Simulation summary

At the r²SCANh level, Li incorporated on the Zn sublattice (site 1 of 3) in trigonal CaO8Zn7 (P3m1) (14.3% Li substitution) (remark: doubtful: the moment doesn't fit the electron count, so bands are partly filled on this k-mesh) shows a theoretical maximum gap around the Fermi energy of 2.547 eV, a theoretical gap between the highest occupied and lowest unoccupied levels of 0.000 eV, a net spin magnetisation per cell of 0.501 Bohr magnetons and a largest atomic spin magnetic moment of 0.080 Bohr magnetons.
According to rSCAN, Pb incorporated on the Ag sublattice in orthorhombic Ag2O3 (Fdd2) (1/12 substitution) has a theoretical maximum gap around the Fermi energy of 0.551 eV and a theoretical gap between the highest occupied and lowest unoccupied levels of 0.000 eV.
According to r²SCAN+D3(BJ), Te incorporated on the At sublattice in triclinic AgAtIn2Po3 (P1) (1/4 substitution) has a theoretical maximum gap around the Fermi energy of 0.222 eV and a theoretical gap between the highest occupied and lowest unoccupied levels of 0.000 eV.
According to DD-RSH-CAM, Ni incorporated on the Au sublattice in orthorhombic AuNaO2 (Cmcm) (1/8 substitution) (remark: doubtful) has a theoretical maximum gap around the Fermi energy of 3.796 eV.
According to B1WC, Rb substituting for K in KCuO (I4/mmm) (1 in 12) has a theoretical maximum gap around the Fermi energy of 2.733 eV and a theoretical gap between the highest occupied and lowest unoccupied levels of 2.733 eV.
According to r2SCAN, the neutral I vacancy (site 1 of 2) in monoclinic GeI2Sr4Te (P2/m) (calculated in a cell of 32 atoms) has a theoretical maximum gap around the Fermi energy of 0.207 eV and a theoretical gap between the highest occupied and lowest unoccupied levels of 0.207 eV.
At the r²SCAN-L level, rhombohedral CdO3Sn (R3c) shows a theoretical maximum gap around the Fermi energy of 1.208 eV and a theoretical gap between the highest occupied and lowest unoccupied levels of 1.208 eV. When CdO3Sn (Pnma) is measured, the band gap is 3.0 eV (powder).
According to PBEsol, Na3WO4Cl (P4/nmm) has a theoretical maximum gap around the Fermi energy of 4.620 eV and a theoretical gap between the highest occupied and lowest unoccupied levels of 4.620 eV.
At the r²SCAN0 level, a neutral O interstitial in KAlC2O6 (R-3) (40-atom cell) shows a theoretical maximum gap around the Fermi energy of 7.723 eV and a theoretical gap between the highest occupied and lowest unoccupied levels of 7.723 eV.
According to HSE06, Se incorporated on the Te sublattice (site 5 of 7) in rhombohedral Cd5Te7Zn2 (R3m) (1/21 substitution) has a theoretical maximum gap around the Fermi energy of 1.505 eV and a theoretical gap between the highest occupied and lowest unoccupied levels of 1.505 eV.
According to r²SCAN+D3(BJ)-ATM, Bi substituting for Ca in LiCaAlN2 (P21/c) (1 in 8) has a theoretical maximum gap around the Fermi energy of 1.524 eV and a theoretical gap between the highest occupied and lowest unoccupied levels of 0.650 eV.
According to GW (G0W0 from r²SCAN), orthorhombic AsGa7InP7 (Pmm2) (close dopant pair) has a theoretical maximum gap around the Fermi energy of 2.099 eV and a theoretical gap between the highest occupied and lowest unoccupied levels of 2.099 eV.
At the HSE06 level, Bi substituting for Te (3-fold site) in Sn2Ge2Se3Te (Pm) (1 in 4) shows a theoretical maximum gap around the Fermi energy of 0.719 eV and a theoretical gap between the highest occupied and lowest unoccupied levels of 0.000 eV.
According to HSE06, tetragonal SrHfO3 (I4/mcm) has a theoretical maximum gap around the Fermi energy of 5.720 eV and a theoretical gap between the highest occupied and lowest unoccupied levels of 5.720 eV. When SrHfO3 (cubic perovskite, Pm-3m) is measured, the band gap is 6.1 eV.
At the DD-RSH-CAM level, the neutral O vacancy (site 2 of 5) in monoclinic Ba2O7PV (Cm) (calculated in a cell of 33 atoms) shows a theoretical maximum gap around the Fermi energy of 6.127 eV and a theoretical gap between the highest occupied and lowest unoccupied levels of 6.127 eV.
According to N12, keatite (O2Si) has a theoretical maximum gap around the Fermi energy of 6.290 eV and a theoretical gap between the highest occupied and lowest unoccupied levels of 6.290 eV. When O2Si (phase not stated) is measured, the band gap is 9.0 eV (300 K).
At the HSE06 level, rhombohedral Br6CsIn2La (R3) shows a theoretical maximum gap around the Fermi energy of 3.612 eV and a theoretical gap between the highest occupied and lowest unoccupied levels of 3.612 eV.
At the r²SCAN+D3(BJ) level, Ti incorporated on the Zr sublattice in trigonal O6SrTeZr (P312) (1/6 substitution) shows a theoretical maximum gap around the Fermi energy of 3.300 eV and a theoretical gap between the highest occupied and lowest unoccupied levels of 3.300 eV.
According to HISS, orthorhombic BrI2KSr (Cmcm) has a theoretical maximum gap around the Fermi energy of 5.231 eV and a theoretical gap between the highest occupied and lowest unoccupied levels of 5.231 eV.
At the HSE06+D3(BJ) level, Zr incorporated on the Ga sublattice in beta-GaS (P63/mmc) (1/16 substitution) shows a theoretical maximum gap around the Fermi energy of 1.384 eV, a theoretical gap between the highest occupied and lowest unoccupied levels of 0.000 eV, a net spin magnetisation per cell of 1 Bohr magnetons and a largest atomic spin magnetic moment of 0.521 Bohr magnetons. As measured, undoped GaS (P63/mmc) has a band gap of 2.55 eV (derivative of transmittance and reflectance spectra).
According to r²SCAN+rVV10, the neutral Se vacancy (site 1 of 3) in monoclinic Ge4Se3Te (Pm) (calculated in a cell of 32 atoms) has a theoretical maximum gap around the Fermi energy of 0.392 eV and a theoretical gap between the highest occupied and lowest unoccupied levels of 0.392 eV.
At the HSE06 level, triclinic Mg7N12P4Re (P1) (far configuration) shows a theoretical maximum gap around the Fermi energy of 1.928 eV, a theoretical gap between the highest occupied and lowest unoccupied levels of 1.928 eV, a net spin magnetisation per cell of 6 Bohr magnetons, a largest atomic spin magnetic moment of 1.580 Bohr magnetons and an energy of the pair relative to the two isolated defects of 0.004 eV.
According to PBEsol, monoclinic Mg3S2Se (Cc) has a theoretical maximum gap around the Fermi energy of 2.932 eV and a theoretical gap between the highest occupied and lowest unoccupied levels of 2.932 eV.
According to AM05, a neutral Y interstitial in RbYIn2Cl6 (R3) (30-atom cell) has a theoretical maximum gap around the Fermi energy of 1.898 eV and a theoretical gap between the highest occupied and lowest unoccupied levels of 0.248 eV.
At the HSE06 level, the neutral Al vacancy (site 3 of 4) in rhombohedral Al4As7In4P (R3m) (calculated in a cell of 48 atoms) shows a theoretical maximum gap around the Fermi energy of 0.287 eV, a theoretical gap between the highest occupied and lowest unoccupied levels of 0.000 eV and a largest atomic spin magnetic moment of 0.075 Bohr magnetons.
According to PBEsol, a neutral Te vacancy in Cd3Se2Te (Fdd2) (24-atom cell) has a theoretical maximum gap around the Fermi energy of 0.807 eV and a theoretical gap between the highest occupied and lowest unoccupied levels of 0.807 eV.
At the HISS level, Fe incorporated on the Mn sublattice in cubic Cl3MnTl (1/6 substitution) (remark: doubtful) shows a theoretical maximum gap around the Fermi energy of 5.090 eV.
At the HSE06 level, Re substituting for Ge in pyrite-type GeN2 (Pa-3) (1 in 8) (remark: doubtful) shows a theoretical maximum gap around the Fermi energy of 1.290 eV.
According to HISS, a neutral Al-on-Ga antisite (site 2 of 3) in tetragonal AlGa5P6 (P-4m2) (calculated in a cell of 48 atoms) has a theoretical maximum gap around the Fermi energy of 2.547 eV and a theoretical gap between the highest occupied and lowest unoccupied levels of 2.547 eV.
According to HSE06, Re incorporated on the Ta sublattice in monoclinic O6ScSr2Ta (C2/m) (1/4 substitution) has a theoretical maximum gap around the Fermi energy of 1.849 eV, a theoretical gap between the highest occupied and lowest unoccupied levels of 1.446 eV and a net spin magnetisation per cell of 2 Bohr magnetons.
At the LDA level, W incorporated on the Zn sublattice in kesterite Cu2GeS4Zn (1/4 substitution) shows a theoretical maximum gap around the Fermi energy of 0.254 eV and a theoretical gap between the highest occupied and lowest unoccupied levels of 0.000 eV. As measured, undoped Cu2GeS4Zn (I-4) has a band gap of 2.11 eV (10 K, optical transmission).
At the DD-r²SCANH level, Hg incorporated on the Al sublattice in cubic AlAuTi (F-43m) (1/8 substitution) (remark: doubtful: the k-mesh, or the interpolation on it, may be too coarse) shows a theoretical maximum gap around the Fermi energy of 0.677 eV, a net spin magnetisation per cell of 0.250 Bohr magnetons and a largest atomic spin magnetic moment of 0.062 Bohr magnetons.